* LiAlSiGeO6 in C2, No. 5: SevenNet-0 (machine-learned potential) compression modulus 118 GPa
* GeSe2(110) in I-42d, No. 122, 12.9 Å film: DFT-LDA electron affinity 4.72 eV
* γ-GaSe: PBE0 calculated largest Eg near the Fermi energy 2.055 eV, calculated energy gap between occupied and unoccupied states 2.055 eV; vs experiment: band gap = 2.0 eV
* Nb2VCN2 in Amm2, No. 38: AM05 electronic DOS in a window of about ±0.4 eV centered on the Fermi energy 0.499 states/eV per atom
* Nb2MoN3 in P-6m2, No. 187: LAK (remark: doubtful) electronic DOS in a window of about ±0.4 eV centered on the Fermi energy 0.302 states/eV per atom
* LiCoAs in P4/nmm, (001) surface, 12.1 Å film: PET-OMat-S (machine-learned potential) E_surf 0.29 J/m2
* Na3LiTa4O12 in R32: r2SCAN meta-GGA mean atomic volume 11.6 Å3/atom
* ZnPt in P213, (001) surface, 9.7 Å film: GGA-PBE WF 4.85 eV
* C40 VSi2 in P6422, (0001) surface, 6.4 Å film: DFT-LDA (remark: doubtful: it includes the strain energy of another functional's geometry) E_surf 2.52 J/m2
* ordered Mg0.5Zn0.5O(11-20) in R3m, No. 160, 6.5 Å film: r2SCAN meta-GGA (remark: doubtful: it includes the strain energy of another functional's geometry) E_surf 1.29 J/m2
* Mg7ZnO8 in P2/m, F substituting for O (site 4 of 4), 1 in 16: r2SCAN meta-GGA energy of substitution 2.79 eV
* HfO2, (100)-oriented film, about 10 Å thick: HSE06@PBE ionisation energy 8.26 eV
* γ-TiCu in P4/nmm, (101) surface, 8.3 Å film: PET-OMat-S (machine-learned potential) E_surf 2.14 J/m2
* rock salt TiN(110) in Fm-3m, No. 225, 7.4 Å film: GGA-PBEsol E_surf 3.04 J/m2
* GeSi2N4 in P21/m, (010) surface, 4.5 Å film: SevenNet-0 (machine-learned potential) E_surf 2.39 J/m2
* GeSiCSn(11-20) in P3m1, No. 156, 3.7 Å film: GGA-PBE ionisation energy 4.73 eV